Formula  Space group  System  Method  Remark  Net moment [μB/atom]  measured
TiPtSe2Te2  P-3m1  at p = 3 GPa  DFT-LDA  -  0.00  -
Ni2AsP2O10  P21/m  -  DFT (r2SCAN)  -  0.00  -
MnSeO4  Cmcm  -  rev-vdW-DF2  -  0.83  -
Au2CoSn  C2/m  at p = 0.5 GPa  PW91  -  0.44  -
Ba2CuMoSe6  I4/m  -  DFT-LDA  -  0.12  -
Ni2In-type Mn2Sn  P63/mmc  -  RPBE  -  2.01  saturation moment per atom 0.9 μB
CoCuAl2  P4/mmm  -  DFT (PBE)  -  0.11  -
BaSrRuTiO6  P4/nmm  -  hybrid DFT (HSE06)  -  0.20  -
HfTi2TaO8  Pm  -  DFT (r2SCAN)  -  0.08  -
Ag2NiSi2O6  Fdd2  -  PBE+U  -  0.18  -
thortveitite-type manganese(II) pyrophosphate  -  -  PBE+U  -  0.00  -
RuRhCo6  Pmm2  strained +3.6% in shear between [010] and [001]  DFT (PBEsol)  -  1.10  -
PbCrO3  Pm-3m  constrained to the PbVO3 lattice  DFT (r2SCAN)  -  0.40  -
CuNiCrF6  P321  -  PBE+U  -  0.56  -
Co3Au  Pm-3m  +1.5% uniaxial strain parallel to [111]  DFT (PBE)  -  1.30  -
CoRu  P63/mmc  -  WC  -  0.65  -
CuPbF6  P-1  -  DFT (r2SCAN)  -  0.12  -
Ba5Co2BiO10  Cm  -  PBE+U  -  0.39  -
thallium nickelate  R3c  -  DFT (PBE)  -  0.10  -
CdCl2-type nickel(II) chloride  -  (0001)-plane biaxial strain: +2%  rev-vdW-DF2  -  0.67  -
NdLaBr4  -  atomically thin sheet, biaxial strain ε_∥ = +6%  RPBE  -  0.71  -
Ag3CoF6  R-3  -  DFT (r2SCAN)  -  0.40  -
RbLi7Co2O6  C2/m  -  DFT (r2SCAN)  -  0.00  -
TiGa2  P6/mmm  -  DFT (PBE)  -  0.15  -
PtNi4Cu5  P4/mmm  -  DFT (PBEsol)  -  0.11  -
Ca2Cr2O5  Pbam  -  hybrid DFT (HSE06)  not the ground state  0.67  -
Mn3Ni  Pm-3m  -  DFT (r2SCAN)  not the ground state  2.17  -
CoAu3  Pm-3m  -  DFT (PBEsol)  not the ground state  0.40  -
SrV2As2O10  Fdd2  -  DFT (r2SCAN)  -  0.13  -
VTaO4  Cmmm  at p = 15 GPa  DFT (PBEsol)  -  0.31  -
bismuth ferrite  R3c  (0001)-plane biaxial strain: +1.5%  LDA+U  not the ground state  1.00  BiFeO3 (perovskite): saturation moment per atom 0.01 μB (in a saturating field, 5 K, weak ferromagnetism of canted antiferromagnet, epitaxial film, SQUID magnetometry)
NaCrSe2  R-3m  -0.75% uniaxial strain parallel to [1-100]  DFT (PBEsol)  -  0.75  unstrained NaCrSe2 (R-3m): saturation moment per atom 0.75 μB (single crystal, in a saturating field, 2 K, SQUID magnetometry)